tantalum oxide (Ta2O5) [Cmmm], started as Cmmm | LDA (remark: doubtful) | static dielectric constant 104.6 [experiment: Ta2O5 (β): static permittivity 24 (292 K, at 1 kHz)]
ordered Si0.5Ge0.5 [R3m], +1% biaxial strain in the (11-20) plane, other dimensions held | PBEsol | hole mass (harmonic mean over directions) 0.115 m_e | energy relative to the unstrained cell 2.642 meV/atom | mean in-plane stress, positive in tension 1.944 GPa
tungsten molybdenum chromium nitride (W2MoCrN4) [P-3m1], +1.5% uniaxial strain along [11-20], other dimensions held | WC (remark: doubtful) | density of states within about 0.2 eV of the Fermi level 0.462 states/eV per atom
ordered InP0.25Sb0.75 [Pmm2], +1.2% uniaxial strain along [001] | PBEsol | longest distance from Sb to its first shell of neighbours 2.847 Å | mean transverse strain -0.420 %
AlGaSe2Te [R3m], on the lattice of ScGaSe2Te | PBE+D3(BJ) | density of states within about 0.2 eV of the Fermi level 0.295 states/eV per atom
ordered In0.5Ga1.5O3 [R3], -1.2% biaxial strain in the (0001) plane | PBEsol (remark: doubtful) | hole mass (harmonic mean over directions) 1.415 m_e
Ge4Pb3Si [P-43m] | LDA | bulk modulus 50 GPa
titanium vanadium oxide (TiVO4) [Pmn21] | LDA (remark: doubtful: it includes the strain energy of another functional's geometry) | formation energy -2.97 eV/atom
Na2CuBr3 [P-3m1] | PBE+D3(BJ) | hole mass (harmonic mean over directions) 2.241 m_e
manganese chloride (MnCl3) [P3212] | rVV10 (remark: not the ground state; doubtful: the cells may differ in a second way, such as a distortion that only some of them made, so their differences needn't come from the stated change) | volume 23.2 Å³/atom
molybdenum chromium nitride (Mo3CrN4) [C2/m], +1% uniaxial strain along [0001] | HSE06 | largest spin moment on one atom 2.265 μB
ordered Sn0.5Ge0.5O2 [Pmn21], +2% biaxial strain in the (010) plane, other dimensions held | PBE (remark: doubtful: the gap is so narrow that the bands may be inverted) | hole mass (harmonic mean over directions) 1.968 m_e
InAlSb2 [Amm2], +4.5% shear strain between [100] and [010] | PBE+D3(BJ) (remark: doubtful: it relaxed to a cell whose proportions differ from the given one's by over 8%) | density of states within about 0.2 eV of the Fermi level 0.356 states/eV per atom | energy relative to the unstrained cell 4.197 meV/atom | shear stress 1.231 GPa
F4Li2MnO [Cmc21] | PBE+U | volume 11.3 Å³/atom
cesium potassium oxide (CsKO) [F-43m], -0.8% biaxial strain in the (111) plane | LDA | energy relative to the unstrained cell -0.115 meV/atom | mean in-plane stress, positive in tension 0.092 GPa
platinum germanide (PtGe) [P213] | PET-OMat-S (machine-learned potential) | volume 16.9 Å³/atom [experiment: PtGe (Pnma): volume 16.08 Å³/atom (diffraction)]